| formula | space group | experiment | method | B0 [GPa] |
|---|---|---|---|---|
| triclinic ZnVP2O7 | No. 2 | - | r2SCAN+U | 129 |
| tetragonal Y2FeAl8 | No. 123 | - | r2SCAN meta-GGA | 87 |
| triclinic Co2B2O5 | No. 2 | - | r2SCAN+U | 141 |
| Sr2InSi2 | Cmmm | - | r2SCAN meta-GGA | 42 |
| vacancy-ordered double perovskite Cs2PtCl6 | - | - | r2SCAN+rVV10 | 16 |
| TiZnSn | Amm2 | - | r2SCAN meta-GGA | 102 |
| rhombohedral TaV2C2 | No. 166 | - | r2SCAN meta-GGA | 252 |
| orthorhombic Ni4AlGe | No. 26 | - | r2SCAN meta-GGA | 192 |
| rhombohedral Mg4HgS5 | No. 160 | - | r2SCAN meta-GGA | 59 |
| CaSn7 | Fm-3m | - | r2SCAN meta-GGA | 50 |
| hexagonal Mg3RhSn3 | No. 194 | - | r2SCAN meta-GGA | 60 |
| MgPd2Sn | Fm-3m | - | r2SCAN meta-GGA | 127 |
| monoclinic Na2Cd2TeO6 | No. 12 | - | r2SCAN meta-GGA | 68 |
| fluorite-type CuAl2 | - | CuAl2 (I4/mcm): bulk modulus = 117 GPa (powder, equation of state fit) | r2SCAN meta-GGA | 108 |
| hexagonal Hf6IrSb2 | No. 189 | - | r2SCAN meta-GGA | 138 |
| Sc3Ru2Ir | P4/mmm | - | r2SCAN meta-GGA | 161 |